DFT results

[HSE06] L10 FeNi, uniaxial strain ∥ [001]: +2.4%: calculated band gap = 0.0 eV
[PBEsol] Ta2O5 (space group C2/m): volume = 18 Å³/atom; vs experimental value: Ta2O5 (Pmmm): volume 12.73 Å³/atom (diffraction)
[PBEsol] ordered Hg0.6Zn0.4S (space group I-4m2), uniaxial strain ∥ [001]: +0.5% (remark: doubtful: the gap is so narrow that the bands may be inverted): mean electron mass = 0.04 m_e
[rSCAN] TiNbN (space group P4/nmm), on the lattice of ZrNbN: density of states within about 0.2 eV of the Fermi level = 0.518 states/eV per atom
[MS-PBEl] HgGeTe (space group P3m1): density of states within about 0.2 eV of the Fermi level = 0.251 states/eV per atom, mean Fermi velocity = 6.207 10⁵ m/s
[PBEsol] Sr2FeMoS6 (space group Fm-3m): energy of formation = -0.9 eV/atom
[Stillinger-Weber (force field)] Zn4TeSSe2 (space group Cm): shear modulus (Hill average) = 33.73 GPa, Young's modulus (Hill average) = 88.58 GPa, highest zone-centre vibration of the computed cell = 420.6 cm⁻¹, energy relative to the Pm order with 62% unlike pairs = -8.304 meV/atom, Poisson's ratio (Hill average) = 0.313, longitudinal speed of sound in a polycrystal = 4.931 km/s
[PET-MAD-S 1.6 (machine-learned potential)] ordered Mg0.25Hg0.75S (space group R3m): bulk modulus = 55 GPa